Calculated properties

Compound	Symmetry	Functional	Remark	Result	experimental value
monoclinic aluminium iodide	P21/c, monoclinic	HSEsol	-	theoretical direct band gap 4.15 eV	-
orthorhombic Fe1 La4 S10 Sb2	Pbcm, orthorhombic	RPBE	-	net magnetic moment μ 0.24 μ_B/atom	-
triclinic zinc molybdate	-	B3LYP	-	volume per atom 15.3 Å3/atom	volume 14.27 Å³/atom (diffraction)
lacunar spinel AlV4S8	F-43m, cubic	LAK	-	volume per atom 18.9 Å3/atom	-
hexagonal Th7Rh3 intermetallic	P63mc, hexagonal	r2SCANh	-	net magnetic moment μ 0.00 μ_B/atom	-
K2Mo3O10	C2/c	DFT-LDA	of the electrons alone, at long wavelengths	real part of the refractive index 1.89; linear birefringence 0.0991	-
xenotime yttrium orthophosphate	I41/amd, tetragonal	r2SCAN+D4	without LO-TO splitting	highest Γ-point phonon frequency 1063 1/cm	highest zone-centre phonon 1058 cm⁻¹ (Raman)
orthorhombic cesium gadolinium cadmium selenide CsGdCdSe3	Cmcm, orthorhombic	vdW-DF2	in its own antiferromagnetic order	net magnetic moment μ 0.00 μ_B/atom	-
wurtzite-derived zinc silicon nitride	-	r2SCAN meta-GGA	-	volume per atom 10.2 Å3/atom	-
alpha-strontium metatantalate	-	HSE06 hybrid DFT	-	volume per atom 13.2 Å3/atom	volume 13.12 Å³/atom (diffraction)
CuB2O4	I-42d	r2SCAN0	-	theoretical bandgap 5.38 eV	optical gap 3.8 eV (onset of charge-transfer absorption; weaker crystal-field absorption at 1.35-2.5 eV)
B20 iron germanide	-	HSE06+D3	-	site-resolved spin magnetic moment of Fe 2.67 μ_B	ordered moment 1 μB (cubic B20, for Fe, quoted from earlier work)
Nb3Au	Pm-3n	optB88-vdW	-	net magnetic moment μ 0.00 μ_B/atom	-
rocksalt lithium bromide	Fm-3m, cubic	revPBE+D3	-	formation energy per atom -1.64 eV atom⁻¹	formation enthalpy -83.9 kcal/mol (NaCl type, 298 K)
tetragonal TlInSe2	I4/mcm	BLYP	-	formation energy per atom -0.55 eV atom⁻¹	-
PrPt	Pnma	B3LYP	-	volume per atom 25.8 Å3/atom	-
Nb3Se5Cl7	P21/m	r2SCAN+D4	-	formation energy per atom -1.24 eV atom⁻¹	-
franklinite (ZFO)	-	r2SCAN+rVV10	-	C33 252 GPa; C44 89.7 GPa; C66 89.7 GPa	C44 75.9 GPa (single crystal, 0 K, ultrasound velocity)
orthorhombic lithium gallium sulfide	-	SCAN	-	lattice parameter a 6.525 Å; cell length b 7.843 Å; cell parameter along the c axis 6.234 Å	a = 6.513, b = 7.863, c = 6.218 Å (diffraction, on the paper's own axes)
monoclinic molybdenum pentafluoride	C2/m, monoclinic	PBE0	it relaxed far from the starting structure	lattice parameter a 10.372 Å; cell length b 14.681 Å; cell parameter along the c axis 6.098 Å; unit cell parameter beta 87.46 degrees	a = 9.472, b = 14.12, c = 5.086 Å (single crystal, 100 K, single-crystal XRD, on the paper's own axes)
cubic calcium iron antimonide CaFe4Sb12	Im-3, cubic	vdW-DF2	-	site-resolved spin magnetic moment of Fe 1.09 μ_B	-
manganocolumbite (manganese niobate)	-	HSE06 hybrid DFT	-	electronic dielectric constant 4.74	-
hexagonal tantalum diboride	-	B3LYP	-	volume per atom 9.3 Å3/atom	volume 8.93 Å³/atom (diffraction)
β-barium orthotitanate	-	LAK	-	lattice parameter a 6.224 Å; cell length b 7.745 Å; cell parameter along the c axis 11.983 Å; unit cell parameter beta 117.54 degrees	-